Crystal; Space group; Case; experiment; Functional; Remark; Result
LiSr4CeCd4As7; P63/mmc; -; -; DFT-r2SCAN; -; bulk modulus 53 GPa
Y2C electride; No. 166; (0001) surface plane; Y2C (R-3m): work function = 2.9 eV (polycrystal, photoelectron spectroscopy); r2SCAN+D4; -; work function 3.55 eV
Be5PdTe6; No. 131; temperature: 300; -; DFT-r2SCAN; -; "lattice thermal conductivity in its best direction at 300 K by the Boltzmann equation in r2SCAN 32.01 W/(m K); mean lattice thermal conductivity with one isotope of each element at 300 K by the Boltzmann equation in r2SCAN 31.24 W/(m K); share of the heat-carrying phonons' scattering that is by four-phonon collisions at 300 K by the Boltzmann equation in r2SCAN 7.8 %; free path beyond which half of the heat is carried at 300 K by the Boltzmann equation in r2SCAN 86.7 nm; lattice thermal conductivity along a at 300 K by the Boltzmann equation in r2SCAN 32.01 W/(m K); lattice thermal conductivity along b at 300 K by the Boltzmann equation in r2SCAN 32.01 W/(m K)"
Na6Cu3Ti2GeO12; P-1; -; -; derived from displacements and Berry phases for the dielectric response (r2SCAN+U); -; lowest polar vibration 142 cm⁻¹
Sn5Ge; No. 68; -; -; DFT-r2SCAN; -; "density 5.42 g/cm³; energy above competing phases 49 meV/atom; cohesive energy 3.31 eV/atom"
Sc2SnS5; C2/m; -; -; DFT-r2SCAN; -; volume 23.0 Å³/atom
tetragonal BaC2; No. 139; -; density = 3.895 g/cm³ (tetragonal, X-ray); r2SCAN+rVV10; -; "density 3.92 g/cm³; energy above competing phases 66 meV/atom; cohesive energy 5.96 eV/atom"
KTmMo2O8; No. 60; -; -; DFT-HSE06; 4f levels left out; calculated least direct gap 5.14 eV
cubic perovskite BaNbO3; -; double counting: following, kelvin: 600; -; r2SCAN+DMFT at 600 K; -; magnetic ions' share of the states at the poorer edge of the gap by DMFT, taken as 0 if there is no gap or a wide band sets it 0.00 %
SrSn2Sb2; No. 166; -; -; DFT-r2SCAN; -; energy of formation -0.50 eV/atom
BAs; P42/mnm; -; BAs (zinc blende, F-43m): bulk modulus = 148 GPa; DFT-r2SCAN; -; bulk modulus 129 GPa
GeB2Te; No. 122; temperature: 300; -; DFT-HSE06; -; lattice thermal conductivity along c at 300 K by the Boltzmann equation in HSE06 88.43 W/(m K)
MnAg7; No. 225; -; -; DFT-r2SCAN; -; "density 9.79 g/cm³; energy above competing phases 42 meV/atom; cohesive energy 2.88 eV/atom; states at Fermi level 0.33 per eV per atom"
ZnBeS2; No. 115; temperature: 300, grain: 20; -; DFT-r2SCAN; -; lattice thermal conductivity along c at 300 K by the Boltzmann equation in r2SCAN 20.79 W/(m K)
Cu2BeSiS4; No. 82; -; -; DFT-HSE06; -; energy of formation -0.76 eV/atom
Mg4Se3S; R3m; -; -; Boltzmann equation in r2SCAN+rVV10; -; "share of the lattice thermal conductivity that is tunnelling between modes at 300 K by the Boltzmann equation in r2SCAN 1.03 %; ratio of the best direction's lattice thermal conductivity to the worst's at 300 K by the Boltzmann equation in r2SCAN 1.49; lattice thermal conductivity in its worst direction at 300 K by the Boltzmann equation in r2SCAN 12.17 W/(m K); mean width of the phonons, as a share of their frequency, at 300 K by the Boltzmann equation in r2SCAN 0.73 %; mean lattice thermal conductivity in r2SCAN with dispersion forces at 300 K 16.2 W/(m K)"
WMo2B3; No. 63; -; -; r2SCAN+D4, with independent particles; -; "film's extinction coefficient k at 248 nm 2.48; film's refractive index n at 248 nm 3.24"
KMgHF2; No. 10; -; -; r2SCAN+rVV10; -; net moment 0.00 μB/atom
HgMoAsPSe2; No. 156; -; -; r2SCAN+rVV10; -; net moment 0.00 μB/atom
ZnInGaAsPS; No. 8; donors: 5, acceptors: 5, bias: 0.3; -; Kwant, on bands from HSE06 with spin-orbit coupling; -; "tunnelling current at a reverse bias of 0.3 V 4 log₁₀ of A/cm²; tunnelling resistance at zero bias -3.6 log₁₀ of Ω cm²; peak forward tunnelling current 1.9 log₁₀ of A/cm²"
Cu3CoAl2O6; No. 193; -; -; r2SCAN+U; -; net moment 0.00 μB/atom
Tl2SnCl6; No. 225; (331) surface plane; -; DFT-r2SCAN; -; surface energy 0.09 J/m2
InSCl; No. 61; (001) surface plane; -; DFT-r2SCAN; -; surface energy 0.04 J/m2
LiMg3Ti2B12; No. 183; spin-orbit: if heavy; -; DFT-r2SCAN; -; "logarithmic mean energy of the phonons that couple 59.5 meV; London penetration depth without defects in r2SCAN, with any correction for spin-orbit coupling 58 nm; coherence length without defects in r2SCAN, with any correction for spin-orbit coupling 92 nm; spread of the superconducting gap over the Fermi surface in r2SCAN, with any correction for spin-orbit coupling 207 %; product of λ and the phonons' mean square energy in r2SCAN, with any correction for spin-orbit coupling 2300 meV²"
Pt3Hf3Re8Se12S16; No. 2; -; -; DFT-HSE06; -; calculated band gap 0.95 eV
HfOBr2; No. 71; -; -; vdW-DF-cx; -; "density 5.97 g/cm³; energy above competing phases 175 meV/atom"
CdIr2Se4; No. 164; -; -; DFT-r2SCAN; -; electronic permittivity by r2SCAN 22.83
ZrPt3; No. 194; (10-13) surface plane; -; r2SCAN+rVV10; -; surface energy 2.44 J/m2
TiSnO3; No. 160; -; TiSnO3 (R-3): band gap = 1.82 eV (powder, diffuse reflectance); DD-r2SCANH with spin-orbit coupling; -; calculated band gap 2.83 eV
Ti3WO8; No. 10; -; -; Meep, on r2SCAN+U with the gap of HSE06; -; "wire-grid extinction ratio at 248 nm 29.5 dB; wire-grid transmittance at 248 nm 45 %"
La5Mg; No. 123; -; -; DFT-PBEsol; -; bulk modulus 29 GPa
MoB2O6; C2; (20-1) surface; -; DFT-r2SCAN; may be polar; surface energy 0.83 J/m2